formula, symmetry, method, volume [Å³/atom], lab value
Ga₃Er₅, #193, r²SCAN, 25.2, volume 24.96 Å³/atom (diffraction)
seligmannite CuPbAsS₃, -, r²SCAN, 23.1, volume 22.44 Å³/atom (diffraction)
Ir₉RhFe₂, #123, r²SCAN, 13.9, -
IrLaAsF, #129, r²SCAN, 17.8, -
Cu₂K₄Cs₂O₅, #12, r²SCAN, 20.6, -
BiLa₃S₆, #148, r2SCAN+rVV10, 29.4, -
C18H16Cl2N2O10, P-1, r2SCAN+rVV10, 9.9, "volume 10.48 Å³/atom (136 K, diffraction)"
UBi₃Na₃S₈, #166, r2SCAN+rVV10, 25.0, -